Computed values

BiF$_5$ (bismuth pentafluoride) in I4/m
functional: PBE+D3(BJ)
computed energy gap: 2.1 eV

AuAg₂PdIn in #160, (0001) biaxial strain, ε = -2.4%
functional: DFT-r2SCAN
computed energy gap: 0.0 eV

MgHg2SeTe2 in P3m1
functional: revPBE+D3
computed energy gap: 0.0 eV

2H-copper gallium oxide, biaxial ε$_∥$ = +2%, (0001) plane
functional: HSEsol
computed energy gap: 2.3 eV
experiment: unstrained CuGaO2 (delafossite): optical gap 3.6 eV (direct absorption edge)

cubic CaTiO3 in Pm-3m
functional: TASK
computed energy gap: 2.7 eV
experiment: CaTiO3 (orthorhombic, Pnma): band gap 3.6 eV

Ag3Au3GaSb in R3m
functional: DFT-PBE
computed energy gap: 0.0 eV

ordered Ga$_{0.5}$Al$_{0.5}$N in R3m, biaxial ε$_∥$ = +3%, (0001) plane
functional: GW (G0W0@PBE)
computed energy gap: 3.4 eV

wurtzite BeSe in P63mc
functional: GW (G0W0@PBE)
computed energy gap: 4.4 eV
experiment: BeSe (F-43m): band gap 4.2 eV

CdCl$_2$ (cadmium chloride) in R$\bar{3}$m, ε$_{biax}$ = +1.5% in the (0001) plane, all other strains zero
functional: DFT-HSE06
computed energy gap: 4.5 eV
experiment: unstrained CdCl2 (R-3m): band gap 6.4 eV (single crystal, near-normal-incidence reflectance)

wurtzite BP in P63mc, +2% biaxial strain in the (0001) plane, other dimensions held
functional: GLLB-SC
computed energy gap: 1.7 eV
experiment: unstrained BP (adamantine, F-43m): band gap 2.0 eV (300 K)

marcasite-type ruthenium diarsenide in Pnnm
functional: rev-vdW-DF2
computed energy gap: 0.5 eV
experiment: band gap 0.69 eV (powder, temperature-dependent resistivity)

SnNiAg$_2$ in Pmmn
functional: DFT-PBEsol
computed energy gap: 0.0 eV

AlGa$_2$InSe$_4$ in P3m1
functional: HSE06@PBE
computed energy gap: 1.5 eV

SbNbSe$_2$Te$_2$ in P$\bar{6}$m2
functional: LAK
computed energy gap: 0.0 eV

Sn3GeSi2N8 in Pm
functional: revPBE
computed energy gap: 1.1 eV

AgNaClBr in R3m, biaxial ε$_∥$ = -0.75%, (0001) plane
functional: HSE06@PBE
computed energy gap: 3.6 eV